First-principles data

1. Pt$_{4}$Ti, (001)-oriented film, slab thickness of about 14 Å, indexed in the ordered cell, Pt atoms nearest the surface replaced with Au: HSE06 hybrid DFT calculated band-gap energy 0.00 eV
2. ZrIrSi in Pnma, (100) surface, 6.5 Å film: vdW-DF2 calculated band-gap energy 0.00 eV [experiment: bulk ZrIrSi (Pnma): band gap 0 eV (a metal, no gap)]
3. β-ZrBaF$_{6}$, (110) surface plane, 15.8-Å-thick slab: HSE06 hybrid DFT calculated band-gap energy 8.56 eV
4. InSb2Se in R3m, sheet, 3 layers: r2SCAN+D3(BJ) calculated band-gap energy 0.00 eV